HSE predicts that CeNF [R$\bar{3}$m, rhombohedral] has a unit-cell parameter a of 3.868 Å, a unit-cell parameter c of 19.71 Å, a calculated density of 6.754 g cm⁻³, a mean nearest-neighbour (NN) spacing of 2.320 Å, a shortest F–X distance (X in the first shell) of 2.517 Å and a maximum first-shell F–neighbour separation r$_{max}$ of 2.827 Å.
r2SCAN+D3(BJ) predicts that ordered InAl$_{0.5}$Ga$_{0.5}$Se$_3$ [R3m, rhombohedral] (-1.5% uniaxial strain along [11-20]) has a unit-cell parameter a of 3.916 Å, a unit-cell parameter c of 57.53 Å, a calculated density of 5.269 g cm⁻³, a mean nearest-neighbour (NN) spacing of 2.482 Å, a shortest Ga–X distance (X in the first shell) of 2.340 Å and a maximum first-shell Ga–neighbour separation r$_{max}$ of 2.491 Å.
r²SCAN predicts that K4Pt2Te3Se [Cm] (+0.8% biaxial strain in the (100) plane) has a unit-cell parameter a of 8.753 Å, a unit cell dimension b of 10.27 Å, a unit-cell parameter c of 7.922 Å, a calculated density of 5.287 g cm⁻³, a mean nearest-neighbour (NN) spacing of 2.933 Å and a shortest Pt–X distance (X in the first shell) of 2.530 Å.
HSE06+D3 predicts that Ti4SnS10 [C2/m] (+2.4% biaxial strain in the (001) plane) has a unit-cell parameter a of 13.48 Å, a unit cell dimension b of 3.529 Å, a unit-cell parameter c of 13.27 Å, a calculated density of 3.318 g cm⁻³, a mean nearest-neighbour (NN) spacing of 2.404 Å and a shortest Ti–X distance (X in the first shell) of 2.345 Å.
r²SCAN gives TiNbMo6 [P4/mmm] a unit-cell parameter a of 4.480 Å, a unit-cell parameter c of 6.335 Å, a calculated density of 9.357 g cm⁻³, a mean nearest-neighbour (NN) spacing of 2.742 Å, a shortest Mo–X distance (X in the first shell) of 2.741 Å and a maximum first-shell Mo–neighbour separation r$_{max}$ of 2.746 Å.
r²SCAN gives Al4AgIrSc2 [Amm2] ((010) in-plane biaxial strain of -1.5%) a unit-cell parameter a of 6.702 Å, a unit cell dimension b of 4.247 Å, a unit-cell parameter c of 9.673 Å, a calculated density of 6.006 g cm⁻³, a mean nearest-neighbour (NN) spacing of 2.582 Å and a shortest Sc–X distance (X in the first shell) of 2.707 Å.
r²SCAN gives ordered Sn$_{0.1}$Ge$_{0.3}$Si$_{0.6}$ [I$\bar{4}$m2, tetragonal] a unit-cell parameter a of 3.968 Å, a unit-cell parameter c of 28.11 Å, a calculated density of 3.791 g cm⁻³ and a mean nearest-neighbour (NN) spacing of 2.410 Å.
r²SCAN predicts that In$_5$AlN$_3$As$_3$ [P3m1, trigonal] has a unit-cell parameter a of 3.858 Å, a unit-cell parameter c of 19.12 Å, a calculated density of 5.845 g cm⁻³, a mean nearest-neighbour (NN) spacing of 2.249 Å, a shortest N–X distance (X in the first shell) of 1.881 Å and a maximum first-shell N–neighbour separation r$_{max}$ of 2.300 Å.
GGA-PBEsol predicts that Pt$_3$Fe$_2$Ni$_2$ [Imm2, orthorhombic] (at 15 GPa) has a unit-cell parameter a of 2.633 Å, a unit cell dimension b of 3.476 Å, a unit-cell parameter c of 18.56 Å, a calculated density of 15.92 g cm⁻³, a mean nearest-neighbour (NN) spacing of 2.483 Å and a mean bond length between the Pt site and its 12 nearest neighbours of 2.618 Å.
r²SCAN predicts that In$_4$AlN$_4$As [R3m, rhombohedral] (+1.2% uniaxial strain along [0001]) has a unit-cell parameter a of 3.543 Å, a unit-cell parameter c of 45.99 Å, a calculated density of 6.149 g cm⁻³, a mean nearest-neighbour (NN) spacing of 2.137 Å, a shortest Al–X distance (X in the first shell) of 1.872 Å and a maximum first-shell Al–neighbour separation r$_{max}$ of 2.110 Å.
GGA-PBEsol predicts that TaRhCoPt [Pmmm, orthorhombic] (-0.5% uniaxial strain along [001]) has a unit-cell parameter a of 3.743 Å, a unit cell dimension b of 3.828 Å, a unit-cell parameter c of 3.844 Å, a calculated density of 16.22 g cm⁻³, a mean nearest-neighbour (NN) spacing of 2.677 Å and a shortest Ta–X distance (X in the first shell) of 2.677 Å.
r²SCAN gives Sn6S2PoTe3 [C2/m] (+1.5% uniaxial strain along [010]) a unit-cell parameter a of 7.534 Å, a unit cell dimension b of 13.68 Å, a unit-cell parameter c of 7.596 Å, a calculated density of 6.200 g cm⁻³, a mean nearest-neighbour (NN) spacing of 2.928 Å and a shortest Po–X distance (X in the first shell) of 3.191 Å.
r²SCAN predicts that Nb4ReMo [Cmmm] has a unit-cell parameter a of 4.552 Å, a unit cell dimension b of 9.798 Å, a unit-cell parameter c of 4.553 Å, a calculated density of 10.69 g cm⁻³, a mean nearest-neighbour (NN) spacing of 2.766 Å and a shortest Mo–X distance (X in the first shell) of 2.765 Å.
r²SCAN predicts that 2H-LiTaS$_2$ (-0.5% uniaxial strain along [1-100]) has a unit-cell parameter a of 3.336 Å, a unit-cell parameter c of 12.91 Å, a calculated density of 6.705 g cm⁻³, a mean nearest-neighbour (NN) spacing of 2.500 Å, a shortest S–X distance (X in the first shell) of 2.488 Å and a maximum first-shell S–neighbour separation r$_{max}$ of 2.542 Å.
GGA-PBEsol gives MnFeGe [Pmmn] (+2.4% biaxial strain in the (001) plane) a unit-cell parameter a of 3.204 Å, a unit cell dimension b of 3.845 Å, a unit-cell parameter c of 6.332 Å, a calculated density of 7.808 g cm⁻³, a mean nearest-neighbour (NN) spacing of 2.410 Å and a shortest Fe–X distance (X in the first shell) of 2.407 Å.
r²SCAN predicts that LaZrNi2Ge2 [P-3m1] has a unit-cell parameter a of 4.188 Å, a unit-cell parameter c of 7.255 Å, a calculated density of 7.425 g cm⁻³ and a mean nearest-neighbour (NN) spacing of 2.610 Å.
HSE06+D3 predicts that MgV$_2$O$_2$F$_8$ [C2/m, monoclinic] (at 1 GPa) has a unit-cell parameter a of 8.431 Å, a unit cell dimension b of 6.390 Å, a unit-cell parameter c of 7.388 Å, a calculated density of 2.888 g cm⁻³, a mean nearest-neighbour (NN) spacing of 1.747 Å and a shortest F–X distance (X in the first shell) of 1.795 Å.
r²SCAN gives Hf$_5$Pd [Cmmm, orthorhombic] (+1% uniaxial strain along [100]) a unit-cell parameter a of 4.952 Å, a unit cell dimension b of 15.15 Å, a unit-cell parameter c of 3.313 Å, a calculated density of 13.35 g cm⁻³, a mean nearest-neighbour (NN) spacing of 2.894 Å and a shortest Pd–X distance (X in the first shell) of 2.780 Å.
GGA-PBEsol gives potassium hexafluorobromate [R$\bar{3}$m, rhombohedral] a unit-cell parameter a of 7.635 Å, a unit-cell parameter c of 7.326 Å, a calculated density of 3.138 g cm⁻³ and a mean nearest-neighbour (NN) spacing of 2.011 Å.
GGA-PBEsol gives PuIr$_2$Si$_2$ [P4/nmm, tetragonal] (+0.75% uniaxial strain along [110]) (remark: not the ground state) a unit-cell parameter a of 4.099 Å, a unit-cell parameter c of 9.815 Å, a calculated density of 13.79 g cm⁻³, a mean nearest-neighbour (NN) spacing of 2.531 Å, a shortest Si–X distance (X in the first shell) of 2.366 Å and a maximum first-shell Si–neighbour separation r$_{max}$ of 2.416 Å.
HSE predicts that TlYbF$_3$ [Pm$\bar{3}$m, cubic] (remark: doubtful: two programs disagree under PBEsol) has a unit-cell parameter a of 4.405 Å, a calculated density of 8.443 g cm⁻³ and a mean nearest-neighbour (NN) spacing of 2.385 Å.
r²SCAN gives ScVTa$_2$O$_8$ [P2, monoclinic] a unit-cell parameter a of 4.724 Å, a unit cell dimension b of 5.662 Å, a unit-cell parameter c of 5.093 Å, a calculated density of 7.141 g cm⁻³, a mean nearest-neighbour (NN) spacing of 1.954 Å and a β angle of the conventional unit cell of 90.03 deg.
r²SCAN gives Nb$_3$CrC$_3$ [R3m, rhombohedral] (-0.75% biaxial strain in the (0001) plane) a unit-cell parameter a of 3.074 Å, a unit-cell parameter c of 29.36 Å, a calculated density of 7.602 g cm⁻³, a mean nearest-neighbour (NN) spacing of 2.129 Å, a shortest Nb–X distance (X in the first shell) of 2.160 Å and a maximum first-shell Nb–neighbour separation r$_{max}$ of 2.255 Å.
r²SCAN gives BaCu$_2$SnGe [I4mm, tetragonal] (+1.2% biaxial strain in the (001) plane) a unit-cell parameter a of 4.554 Å, a unit-cell parameter c of 10.71 Å, a calculated density of 6.814 g cm⁻³, a mean nearest-neighbour (NN) spacing of 2.730 Å, a shortest Ba–X distance (X in the first shell) of 3.414 Å and a maximum first-shell Ba–neighbour separation r$_{max}$ of 3.910 Å.
r²SCAN predicts that ScSeS [P-1] has a unit-cell parameter a of 3.890 Å, a unit cell dimension b of 5.147 Å, a unit-cell parameter c of 6.977 Å, a calculated density of 4.037 g cm⁻³ and a mean nearest-neighbour (NN) spacing of 2.483 Å.
HSE06+D3 gives C$_{10}$H$_{10}$Cl$_2$HgN$_6$O$_2$ [P$\bar{1}$, triclinic] (at 1 GPa) a unit-cell parameter a of 3.764 Å, a unit cell dimension b of 6.180 Å, a unit-cell parameter c of 14.49 Å, a calculated density of 2.630 g cm⁻³, a mean nearest-neighbour (NN) spacing of 1.271 Å and a shortest N–X distance (X in the first shell) of 1.008 Å. As measured, C10H10Cl2HgN6O2 (P-1) has a = 3.845, b = 6.417, c = 14.854 Å (single crystal, 298 K, single-crystal X-ray diffraction, on the paper's own axes).
r²SCAN predicts that Zr$_2$MnRh [P4/mmm, tetragonal] (P4/mmm order with 67% unlike pairs) has a unit-cell parameter a of 3.212 Å, a unit-cell parameter c of 6.542 Å, a calculated density of 8.374 g cm⁻³ and a mean nearest-neighbour (NN) spacing of 2.799 Å.
GGA-PBEsol predicts that Ba2MnB2O6 [R-3m] (remark: not the ground state) has a unit-cell parameter a of 5.383 Å, a unit-cell parameter c of 16.52 Å, a calculated density of 5.376 g cm⁻³ and a mean nearest-neighbour (NN) spacing of 1.707 Å.
HSE gives Cu$_2$CdGeSe$_2$Te$_2$ [C2, monoclinic] (-2.4% biaxial strain in the (010) plane) a unit-cell parameter a of 12.62 Å, a unit cell dimension b of 6.169 Å, a unit-cell parameter c of 5.844 Å, a calculated density of 5.913 g cm⁻³, a mean nearest-neighbour (NN) spacing of 2.480 Å and a shortest Se–X distance (X in the first shell) of 2.392 Å.
HSE06+D3 predicts that niobium pentafluoride [P4/n, tetragonal] (at 3 GPa) has a unit-cell parameter a of 6.047 Å, a unit-cell parameter c of 4.142 Å, a calculated density of 4.119 g cm⁻³, a mean nearest-neighbour (NN) spacing of 1.854 Å, a shortest F–X distance (X in the first shell) of 1.848 Å and a maximum first-shell F–neighbour separation r$_{max}$ of 1.880 Å. As measured, NbF5 (monoclinic, C2/m) at ambient pressure has a density of 3.54 g/cm³ (calculated from X-ray cell).
r2SCAN+D3(BJ) gives InNbS$_3$ [P2$_1$/m, monoclinic] a unit-cell parameter a of 7.715 Å, a unit cell dimension b of 3.352 Å, a unit-cell parameter c of 8.108 Å, a calculated density of 5.158 g cm⁻³, a mean nearest-neighbour (NN) spacing of 2.621 Å and a β angle of the conventional unit cell of 111.1 deg.
r²SCAN predicts that ZnSbAs [P2$_1$3, cubic] (at 1 GPa) has a unit-cell parameter a of 6.405 Å, a calculated density of 6.626 g cm⁻³, a mean nearest-neighbour (NN) spacing of 2.569 Å and a mean bond length between the Zn site and its 6 nearest neighbours of 2.679 Å.